| crystal | symmetry | system | theory | result | experiment |
|---|---|---|---|---|---|
| rhombohedral CaCr2HfO6 | R3, No. 146 | neutral O monovacancy (VO) (4-fold site), 40 atoms per supercell | DFT (PBEsol) | theoretical widest DOS gap near the Fermi level EF 1.139 eV; theoretical energy gap between occupied and unoccupied states 1.139 eV | - |
| monoclinic In2Sn3S7 | P21/m, No. 11 | - | r2SCAN meta-GGA | theoretical widest DOS gap near the Fermi level EF 0.692 eV; theoretical energy gap between occupied and unoccupied states 0.692 eV | - |
| CuGaSiSe4 | I-4 | neutral Si vacancy, 35-atom cell | HSE06 hybrid DFT | theoretical widest DOS gap near the Fermi level EF 2.018 eV; theoretical energy gap between occupied and unoccupied states 2.018 eV | - |
| monoclinic InVO4 | C2/m | Ir substituting for V (site 1 of 2), 1 in 4 | HISS | theoretical widest DOS gap near the Fermi level EF 3.333 eV; theoretical energy gap between occupied and unoccupied states 3.333 eV; net spin magnetization integrated over the cell 2 Bohr magnetons | - |
| In4S5Br | - | sheet, middle pair | TM | theoretical widest DOS gap near the Fermi level EF 1.711 eV; theoretical energy gap between occupied and unoccupied states 0.000 eV | - |
| SbTeI | C2/m | neutral Sb interstitial, 36-atom cell | MS2 | theoretical widest DOS gap near the Fermi level EF 0.449 eV; theoretical energy gap between occupied and unoccupied states 0.000 eV | undoped SbTeI (phase not stated): optical gap = 1.25 eV (along c, light polarised E parallel to c) |
| monoclinic SiO2 | P21/c, No. 14 | B-for-Si substitution (BSi) (site 3 of 4), site fraction 1/16 | r2SCAN0 | theoretical widest DOS gap near the Fermi level EF 6.114 eV; theoretical energy gap between occupied and unoccupied states 2.331 eV; net spin magnetization integrated over the cell 1 Bohr magnetons; largest local magnetic moment (spin contribution) 0.415 Bohr magnetons | SiO2 (P3221): optical gap = 8.5 eV (the onset of absorption, not the exciton's peak, at 80 K, by optical absorption, on a single crystal) |
| monoclinic Ga3Al2P2As3 | C2, No. 5 | Ge-for-Ga substitution (GeGa) (next to 2 As and 2 P), doped with 16.7% germanium | HSE06 hybrid DFT | theoretical widest DOS gap near the Fermi level EF 1.684 eV; theoretical energy gap between occupied and unoccupied states 0.000 eV | - |